r²SCAN+rVV10 predicts that Pt2IrTe4 (#166) has a net spin moment of 0.00 Bohr magnetons per atom.
PBEsol gives SrLu2O4 (Pnma) a net spin moment of 0.00 Bohr magnetons per atom.
PBE gives CeMnGe (#129) a net spin moment of 0.00 Bohr magnetons per atom.
PBEsol predicts that Ca4Hg3Fe2O10 (R-3m) has a net spin moment of 0.00 Bohr magnetons per atom.
r²SCAN+U predicts that Na3Co3Al2O9 (#150) has a net spin moment of 0.00 Bohr magnetons per atom.
r²SCAN gives Mn2CoSb (#44) a net spin moment of 0.00 Bohr magnetons per atom. As measured, Mn2CoSb (F-43m) has a saturation moment per atom of 0.98 μB (polycrystal, 5 K, SQUID).
r²SCAN gives MoOs2B (#187) a net spin moment of 0.00 Bohr magnetons per atom.
r²SCAN predicts that Cr2CoH5 (I4mm) has a net spin moment of 1.00 Bohr magnetons per atom.